Computed values

## MoSeTe [P-3m1], ultrathin sheet, 4 ML
PBE0@PBE results
calculated band-gap energy: 1.49 eV

## chalcopyrite AlCuS₂(110), film thickness 3.7 Å
r²SCAN results
calculated band-gap energy: 3.08 eV
observed: bulk AlCuS2 (I-42d): band gap = 3.46 eV

## WTaGe₂Si₂ [Cm]
LAK results
calculated band-gap energy: 0.00 eV

## Zn₂CdSSe₂(010) [Cm], film thickness 8.1 Å
PBE results
calculated band-gap energy: 1.77 eV

## Ga₆P₂NAs₃ [P31m]
HSE06 results
calculated band-gap energy: 0.44 eV

## GaIn₃Se₃S [Pm]
PBE+D3 results
calculated band-gap energy: 0.56 eV

## delta-TiN(001), film thickness 12.7 Å
RPBE results
calculated band-gap energy: 0.00 eV
observed: bulk TiN (rock-salt (B1), Fm-3m): band gap = 0 eV (a metal, no gap)

## AuPd, (11-20) slab, approximately 8 Å thick, with Cu on the outermost Au sites
PBEsol results
calculated band-gap energy: 0.00 eV